First-principles data

| compound | space group | case | experiment | theory | atomic volume [Å3/atom] |
|---|---|---|---|---|---|
| hexagonal Ta$_4$InC$_2$As | No. 187 | - | - | DFT (r2SCAN) | 14.9 |
| monoclinic Ni$_4$IrCu$_2$ | No. 12 | - | - | HSE12s | 11.4 |
| Cu3Fe2Co | Pm | at 6 GPa | - | DFT-PBEsol | 10.9 |
| cubic Xe | No. 229 | at p = 4.5 GPa | - | HSE06+D3 | 42.5 |
| tetragonal LaSb$_2$ | No. 129 | - | - | MACE-MPA-0 (machine-learned potential) | 31.0 |
| monoclinic K$_2$NbCl$_2$Br$_4$ | No. 12 | - | - | DFT (r2SCAN) | 30.3 |
| monoclinic NbWS$_2$Se$_2$ | No. 6 | biaxially strained by -0.8% in the (001) plane | - | rev-vdW-DF2 | 19.7 |
| orthorhombic ordered AlAs$_{0.75}$Sb$_{0.25}$ | No. 24 | - | - | DFT (r2SCAN) | 24.4 |
| tetragonal Mg$_3$WNi$_{12}$ | No. 123 | - | - | DFT-PBEsol | 11.6 |
| trigonal MnCo$_3$Al$_2$ | No. 164 | under uniaxial strain of -1.5% in the [0001] direction | - | PET-OMat-S (machine-learned potential) | 11.5 |
| orthorhombic Ge$_2$N$_2$O | No. 44 | biaxially strained by -1% in the (100) plane | unstrained Ge2N2O (Cmc21): volume 13.68 Å³/atom (diffraction) | DFT-PBEsol | 13.6 |
| ZrSnS4 | P-4m2 | -3% uniaxial strain along [001] | - | DFT-PBEsol | 22.7 |
| B5SbAs4 | R3m | - | - | SevenNet-l3i5 (machine-learned potential) | 14.7 |
| tetragonal SiO$_2$ | No. 141 | under uniaxial strain of -0.5% in the [100] direction | unstrained SiO2 (P3121): volume 12.62 Å³/atom (diffraction) | non-SCC DFTB (tight binding) | 19.0 |
| RbKAg2Cl6 | P-1 | at 2 GPa | - | DFT (r2SCAN) | 25.5 |
| tetragonal TaTiMoPd | No. 99 | - | - | PET-OMat-S (machine-learned potential) | 16.4 |
| In4N2PAs | P3m1 | - | - | DFT-PBEsol | 20.7 |
| orthorhombic BS | No. 42 | - | - | r²SCAN+rVV10 | 13.9 |
| rhombohedral ordered Sn$_{0.2}$Ge$_{0.8}$Se$_{0.8}$Te$_{0.2}$ | No. 160 | - | - | r²SCAN+rVV10 | 24.6 |
| tetragonal Sr$_6$AgIn | No. 139 | under uniaxial strain of +1.5% in the [110] direction | - | DFT (r2SCAN) | 43.9 |
| tetragonal K$_2$MgCl$_2$I$_2$ | No. 139 | at p = 1.5 GPa | - | MACE-MPA-0 (machine-learned potential) | 31.1 |
| orthorhombic Fe$_5$Pt$_4$Pd | No. 47 | - | - | DFT-PBEsol | 13.4 |
| tetragonal YPd$_2$Ge$_2$ | No. 139 | - | - | DFT (r2SCAN) | 18.2 |
| monoclinic InGa$_4$P$_2$N$_2$Sb | No. 8 | at p = 2.5 GPa | - | DFT-PBEsol | 17.9 |